In the lab, unstrained RbBi2 (Fd-3m) shows a band gap of 0 eV (a metal, no gap). Laves phase RbBi2 (in the unit cell of KBi2) was studied in revPBE, where its calculated band gap equals 0.00 eV.

rhombohedral LuInGa2O6 [R3] was studied in MACE-MPA-0 (machine-learned potential), where its lowest optical phonon frequency at Γ (imaginary shown as negative) equals 122.8 cm-1.

In the lab, AlN (F-43m) shows a highest zone-centre phonon of 646 cm⁻¹ (film, infrared spectroscopic ellipsometry). Within r2SCAN+rVV10, hexagonal AlN [P-6m2] (remark: without LO-TO splitting) is found to have a highest Γ-point phonon frequency of 872 cm-1.

monoclinic Pb2SnTiO6 [P2_1/c] (+3% (001) biaxial strain, out-of-plane dimension fixed) was studied in PET-OMAD-S (machine-learned potential), where its strain energy Es equals 25.16 meV atom⁻¹ and its average of the two in-plane principal stresses (tension taken as positive) equals 9.786 GPa.

orthorhombic FeCoNi2B2 [Fmm2] was studied in DFT-PBEsol, where its density of electronic states g(E) within roughly 0.2 eV on either side of the Fermi level equals 0.955 states/eV per atom, its near-EF spin polarization equals -35.46 % and its maximum local spin moment equals 1.764 μB.

tetragonal IrCuNiAl3 [P4mm] was studied in LDA (VWN), where its density of electronic states g(E) within roughly 0.2 eV on either side of the Fermi level equals 0.241 states/eV per atom.

orthorhombic AsVO4 [Cmcm] was studied in DFT-PBE, where its mean atomic volume equals 12.1 Å³ per atom.

monoclinic AgAlSSe [Cc] ((010) plane strained biaxially by +1.5%) was studied in PW91, where its calculated band gap equals 1.36 eV.

CdSnO2 [P4/nmm] (at 1.5 GPa) was studied in DFT (LDA), where its mh* (harmonic average over directions) equals 0.623 mₑ.

trigonal HfSn3S7Se [P3m1] was studied in PBE+D3(BJ), where its average electron effective mass equals 0.53 mₑ.

Within DFT-PBE, tetragonal Pb5STe4 [I4/mmm] ((001) plane strained biaxially by -0.75%) is found to have a lattice parameter along the a axis of 4.549 angstrom, a c-axis length of 32.31 angstrom, a ρ of 7.843 g/cc, an average nearest-neighbor distance ⟨dNN⟩ of 3.148 angstrom, a distance from lead to the closest atom in its first coordination shell of 2.983 angstrom and a maximum first-shell bond length around lead of 3.388 angstrom.

Measurements on CaMnBi2 (P4/nmm) find an ordered moment of 3.73 μB (for Mn, at 10 K, by neutron diffraction, on a powder). tetragonal CaMnBi2 [I-4m2] (uniaxial strain ε = +4.5% along [100]) was studied in DFT-PBE, where its maximum local spin moment equals 3.993 μB.

orthorhombic ZrMoSiGe [Pmmm] was studied in DFT-PBE, where its mean atomic volume equals 16.9 Å³ per atom.

AsN [Cmc21] was studied in DFT (LDA), where its mean atomic volume equals 13.5 Å³ per atom.

Within r2SCAN+D3(BJ), trigonal HfTiS4 [P-3m1] ((0001) plane strained biaxially by +2%) is found to have a lattice parameter along the a axis of 3.593 angstrom, a c-axis length of 11.43 angstrom, a ρ of 4.607 g/cc, an average nearest-neighbor distance ⟨dNN⟩ of 2.495 angstrom, a distance from hafnium to the closest atom in its first coordination shell of 2.528 angstrom and a maximum first-shell bond length around hafnium of 2.528 angstrom.

Within DFT (r2SCAN), monoclinic Sn2Pb3Si3 [Pm] is found to have a heat of formation of 0.29 eV/atom.